DFT results

Crystal, Space group, experimental value, Theory, Result
BrCl3INb, P2_1, -, a switching path (energies and Berry phases in r²SCAN+rVV10), ideal switching field 29.9 MV/cm
Li5BCH2, P-6m2, -, DFT (r2SCAN), volume 10.0 Å³ per atom
S3ScY, Pnma, -, DFT (r2SCAN), "share of the lattice thermal conductivity that is tunnelling between modes in r2SCAN at 300 K 16 %; mean width of the phonons, as a share of their frequency, in r2SCAN at 300 K 2.3 %; lattice thermal conductivity in its best direction at 300 K by the Boltzmann equation in r2SCAN 2.33 W/(m K); free path beyond which half of the heat is carried at 300 K by the Boltzmann equation in r2SCAN 8.0 nm; mean lattice thermal conductivity with one isotope of each element at 300 K by the Boltzmann equation in r2SCAN 2.16 W/(m K); share of the heat-carrying phonons' scattering that is by four-phonon collisions at 300 K by the Boltzmann equation in r2SCAN 16 %"
CuS2, Pa-3, "highest zone-centre phonon 512 cm⁻¹ (powder, Raman scattering in a diamond anvil cell)", DFT (r2SCAN), "highest vibration at Γ, without the longitudinal shift 526 cm⁻¹; lowest optical vibration 103 cm⁻¹; root-mean-square frequency of the vibrations 247 cm⁻¹"